According to r²SCAN+rVV10, a sheet of Sn2S3Se in Pm (3 layers) (remark: doubtful) has a valence band maximum below the vacuum level of 6.33 eV.
According to DFT-HSE06, a neutral vacant O site (Va_O) (next to 1 O, 2 Si and 1 Sn) in orthorhombic GeO8Si2Sn in Cmmm (24 atoms per supercell) has a calculated widest band gap in the vicinity of the Fermi level of 3.551 eV and a calculated energy separation between the highest filled and lowest empty states of 3.551 eV.
According to DFT-PBEsol, a (10-10) film of Ti (t ≈ 14 Å, outermost Ti atoms replaced with Ta) (remark: doubtful) has a work function φ of 3.99 eV.
At the PET-OMAD-S (machine-learned potential) level, hexagonal HfMoN2 in P-6m2 shows a c44 of 150.1 GPa, a Poisson's ratio (Voigt–Reuss–Hill average) of 0.253, an isotropic aggregate VP of 6.623 km s⁻¹, a S-wave velocity of the polycrystalline material of 3.809 km s⁻¹ and a θD from elastic constants of 572.3 K.
According to DFT-PBE, rhombohedral PtRu2 in R32 has a density of states within about 0.4 eV of the Fermi energy of 1.113 states/eV per atom.
At the DFT-r2SCAN level, a N substitutional on O (N_O) (site 1 of 4) in monoclinic AlO4Ta in C2/m (1/24 substitution) shows a total magnetic moment per cell of 1 μ_B and a largest local spin magnetic moment μ_spin of 0.595 μ_B.
At the DFT-r2SCAN level, the (110) surface of ThSiO4 in I41/amd (5.0 Å film) shows a mean NN distance of 1.753 angstrom, an extent of the slab's atomic coordinates along the surface normal of 4.324 angstrom and a minimum atomic pair distance r_min of 1.621 angstrom.
At the PBE+D3(BJ) level, rhombohedral BiSSbTe2 in R3m (remark: without LO-TO splitting) shows a highest optical phonon frequency at Γ of 196 1/cm.
According to DFT (LDA), monoclinic O4TaY in P21 (remark: doubtful: it includes the strain energy of another functional's geometry) has a formation energy per atom of -3.60 eV atom⁻¹. When O4TaY (M' monoclinic, P2/c) is measured, the formation enthalpy is -2067 kJ/mol (powder, 298 K, oxide melt solution calorimetry with literature oxide enthalpies).
According to DFT-r2SCAN, the tetragonal Co3Ru2Si5 (110) surface in P4/mmm (thickness t = 4.1 Å) (remark: doubtful: it includes the strain energy of another functional's geometry) has a surface energy σ of 1.40 J m⁻².
At the optB88-vdW level, the (110) surface of rock-salt ZrN in Fm-3m (9.7 Å film) shows a work function φ of 3.09 eV. Experimentally, ZrN (Fm-3m) has a work function of 3.9 eV.
According to DFT-r2SCAN, the orthorhombic AsPTa2 (010) surface in Imm2 (thickness t = 5.1 Å) (remark: doubtful: it includes the strain energy of another functional's geometry) has a surface energy σ of 2.78 J m⁻².
At the DFT-r2SCAN level, Fe substituting for W (site 2 of 2) in NbW2Mo2C5 in P3m1 (1 in 8) shows an a-axis length of 2.926 angstrom, a c-axis length of 14.15 angstrom, an avg. dopant–NN distance (6 neighbors) of 2.159 angstrom and a relative change in mean atomic volume of -0.990 %.
According to DFT-PBEsol, a Hg substitutional on In (Hg_In) (site 2 of 2) in rhombohedral GaIn2O6Sc in R3 (1/8 substitution) has a substitution energy of 4.52 eV.
According to DFT-PBEsol, tetragonal HfSe4Sn in I41/a (remark: doubtful) has a density of states within about 0.4 eV of the Fermi energy of 0.217 states/eV per atom.
At the non-SCC DFTB+LJ (tight binding) level, a sheet of hexagonal BN in P-6m2 (layer count 4) shows a conduction-band effective mass of 0.54 m_0.